Computed values

| formula | space group | case | functional | remark | net magnetization [μB per atom] | lab value |
|---|---|---|---|---|---|---|
| cubic BaFeO3 | Pm-3m, #221 | - | PBEsol+U | - | 0.8 | saturation moment per atom 0.7 μB (cubic perovskite, powder, in a saturating field, magnetisation) |
| Rb3Cr3TeS5 | Cm, #8 | - | DFT (r2SCAN) | - | 0.8 | - |
| HfCrSi2C4 | P3m1, #156 | lattice parameters set to HfTaSi2C4 values | r2SCAN+rVV10 | - | 0.2 | - |
| Ba2RuAlO6 | Fm-3m, #225 | - | DFT-PBEsol | not the ground state | 0.3 | - |
| FeCo2Ga | Fm-3m, #225 | (001) biaxial strain, ε = +0.8% | hybrid DFT (HSE06) | - | 1.5 | unstrained FeCo2Ga (Fm-3m): saturation moment per atom 1.3 μB (low temperature compared to Tc, SQUID magnetometry) |
| VCo3Ga2 | Cmmm, #65 | - | DFT (LDA) | - | 0.2 | - |
| CoPdAg2In | P3m1, #156 | +2.4% equibiaxial strain in (0001), other strain components zero | PBEsol+SOC | - | 0.4 | - |
| Gd5AsSb4 | I4/mmm, #139 | - | MS-PBEl | - | 3.5 | - |
| Pd2Ni | I4/mmm, #139 | under uniaxial strain of +2% in the [001] direction | BLYP | - | 0.5 | - |
| wolframite-type nickel molybdate | - | under uniaxial strain of +2.4% in the [100] direction | r2SCAN+rVV10 | not the ground state | 0.3 | - |
| Cu2CdVS2Se2 | Fmm2, #42 | lattice parameters set to Cu2CdSnS2Se2 values | MS-PBEl | - | 0.1 | - |
| Lu2Mn3NiSn4 | C222, #21 | - | v2-sregTM | - | 0.8 | - |
| Rb2MnGeS4 | I-42m, #121 | - | Hartree-Fock | - | 0.0 | - |
| MnPt5 | Cmmm, #65 | (010) biaxial strain, ε = +2% | DFT (r2SCAN) | - | 0.9 | - |
| BaRhAsO6 | P312, #149 | - | DFT (LDA) | - | 0.2 | - |
| MnFeAl3 | Cmcm, #63 | - | DFT (r2SCAN) | - | 1.0 | - |
| Hf2Cu3Ga | R-3m | - | OFR2 | - | 0.3 | - |
| TiCoGe | P-62m, #189 | (0001) biaxial strain, ε = +2.4% | BEEF-vdW | - | 0.2 | - |
| Hf3Ru2Fe | P4/mmm, #123 | - | DFT-PBEsol | - | 0.0 | - |
| CrPb2 | P6222, #180 | - | hybrid DFT (HSE06) | not the ground state | 1.5 | - |
| Sr2Fe2OS2F2 | I4/mmm | - | HSE12 | - | 0.9 | - |
| MnFe2Pt | I4/mmm, #139 | - | DFT (LDA) | not the ground state | 2.0 | - |
| Mn3Sn | Fm-3m, #225 | - | DFT (r2SCAN) | not the ground state | 2.8 | - |
| ZrTiZn4 | F-43m, #216 | - | rVV10 | - | 0.3 | - |